| Formula | Space group | Case | Theory | Remark | Calculated widest gap near the Fermi level [eV] | Calculated gap between filled and empty levels [eV] | expt. |
|---|---|---|---|---|---|---|---|
| Ba₂LaRuO₆ | R3̄ | neutral lanthanum-on-barium antisite, 30 atoms/cell | r2SCAN | not the ground state | 1.375 | 0.000 | - |
| tetragonal LaNbO₄ | - | hafnium substitutional on niobium, dopant: Hf, 12.5% | r2SCAN+D3(BJ) | - | 4.488 | 0.000 | LaNbO4 (C2/c): optical gap = 4.35 eV (from a fit that allows for excitons, at an unstated temperature, by diffuse reflectance, on a powder) |